Calculated properties

Pd4AuSn (C2/m), (100) surface plane, film 8.4 angstroms in thickness / PET-OMAD-S (machine-learned potential) / surface energy: 1.60 J/m²
AlBrI2 (Cm), neutral Br vacancy, 36-atom cell / HSE06+D3 / calculated widest gap near the Fermi level: 1.873 eV / calculated gap between filled and empty levels: 1.873 eV / net spin moment of the cell: 1 μB / largest spin moment on one atom: 0.228 μB
Ge4Bi2TaNbO12 (P1) / r2SCAN+rVV10 (remark: doubtful: the cells may differ in a second way, such as a distortion that only some of them made, so their differences needn't come from the stated change) / calculated band gap: 2.11 eV
InAl2P2As (Cm) / HSE06 hybrid DFT / calculated band gap: 2.18 eV
Au2Al (I41/amd), (001) surface plane, film 5.7 angstroms in thickness / v2-sregTM / density of states within about 0.2 eV of the Fermi level: 0.407 states/eV per atom
bismuth sulfide bromide (P21/m), 2D sheet, 1 monolayer / DFT-LDA / calculated smallest direct gap: 2.055 eV [lab value: BiSBr (Pnma): smallest direct gap 1.97 eV (nanostructure, diffuse reflectance)]
Ca3Mg2In2 (Immm) / SevenNet-0 (machine-learned potential) / formation energy: -0.30 eV per atom
ZnSiO3 (R3m), N substituting for O (site 1 of 3), 4.76% N / HSE06 hybrid DFT / calculated widest gap near the Fermi level: 2.829 eV / calculated gap between filled and empty levels: 2.829 eV / net spin moment of the cell: 1 μB / largest spin moment on one atom: 0.588 μB
Ba7Ca (Fm-3m) / MS-PBEl / density of states within about 0.4 eV of the Fermi level: 1.695 states/eV per atom
AgAu3In (C2/c) / r2SCAN meta-GGA / formation energy: -0.13 eV per atom
AgHg2InS4 (Cm) / HSEsol / calculated smallest direct gap: 0.579 eV / hole mass (harmonic mean over directions): 0.280 m_e
potassium manganese trifluoride, thin (100)-oriented layer, ~9 Å thick, outermost F replaced by H / GGA-PBEsol / net magnetic moment: 1.00 μB per atom
GeSi6C6Sn (Cm), neutral Si vacancy (site 2 of 6), relative to the pure elements, supercell of 28 atoms / r2SCAN meta-GGA / formation energy: 0.75 eV
V2CoNi2Si4 (P3m1) / r2SCAN meta-GGA / formation energy: -0.20 eV per atom
ScInTe3 (Cc), Lu substituting for Sc, 1 in 6 / rVV10 / substitution energy: -0.16 eV
BaCaZn2Ga2 (P-3m1), substitutional Tl on the Ga site, sublattice concentration 1/8 / BEEF-vdW / density of states within about 0.4 eV of the Fermi level: 0.531 states/eV per atom
YAuSi (P31m) / GGA-PBEsol / density of states within about 0.4 eV of the Fermi level: 0.235 states/eV per atom
Ti2PtNiAl2 (P-6m2), neutral Al-on-Pt antisite defect, relative to the pure elements, supercell of 36 atoms / GGA-PBEsol (remark: doubtful) / formation energy: 1.93 eV
SrRh6GeAs3 (P-6m2), substitutional P on the As site, sublattice concentration 1/9 / optB88-vdW (remark: doubtful: it includes the strain energy of another functional's geometry) / substitution energy: -0.39 eV
purple plague (AuAl2) (Fm-3m), substitutional W on the Al site, sublattice concentration 1/16 / vdW-DF-C09 / density of states within about 0.4 eV of the Fermi level: 0.271 states/eV per atom
BaRuRhP2 (I-4m2), neutral B interstitial, 25-atom simulation cell / GGA-PBEsol / density of states within about 0.4 eV of the Fermi level: 0.335 states/eV per atom
chlorothiodithiazyl chloride, substitutional As on the S site (site 3 of 3) in a sheet, sublattice concentration 1/15 / DFT-LDA / calculated gap between filled and empty levels: 0.433 eV
Ba2CaRuO6 (Fm-3m), (110) surface, 5.9 Å film / vdW-DF2 (remark: not the ground state) / net magnetic moment: 0.20 μB per atom
CrPO4F (C2/c), substitutional N on the O site (site 1 of 2), sublattice concentration 1/16 / GW (G0W0 from r2SCAN) (remark: doubtful) / calculated widest gap near the Fermi level: 1.073 eV
2H-niobium disulphide, substitutional Rh on the Nb site, sublattice concentration 1/8 / rVV10 / density of states within about 0.4 eV of the Fermi level: 0.461 states/eV per atom
MgTiTa (P4/nmm), substitutional W on the Ta site, sublattice concentration 1/8 / HSE06 hybrid DFT / density of states within about 0.4 eV of the Fermi level: 0.631 states/eV per atom
Hf2NiGeSi (C2/m), (010) surface plane, film 7.7 angstroms in thickness / HISS / work function: 4.44 eV
AcCN2F (P21/m), (010) surface, 12.3 Å film / r2SCAN+SOC (remark: doubtful: it includes the strain energy of another functional's geometry) / surface energy: 0.75 J/m²
TiNb2Mo6 (P-1), (001) surface plane, film 15.1 angstroms in thickness / r2SCAN meta-GGA / work function: 4.01 eV
LaAl2Ge2 (P-3m1) / GGA-PBEsol / lattice constant a: 4.269 Å / lattice constant c: 6.953 Å / density: 5.116 g/cm³ / mean distance to the nearest neighbour: 2.657 Å / mean distance from La to its 6 nearest neighbours: 3.094 Å [lab value: a = 4.297, c = 7.013 Å (powder, X-ray diffraction)]
polar orthorhombic zirconium oxide, substitutional Y on the Zr site, sublattice concentration 1/8 / r2SCAN meta-GGA / net spin moment of the cell: 1 μB / largest spin moment on one atom: 0.413 μB
Fe11Si (C2/m), substitutional Co on the Fe site (site 1 of 5), sublattice concentration 1/33 / HSE06 hybrid DFT / density of states within about 0.4 eV of the Fermi level: 0.381 states/eV per atom / spin polarisation near the Fermi level: -37.37 % / net spin moment of the cell: 91.06 μB / largest spin moment on one atom: 3.064 μB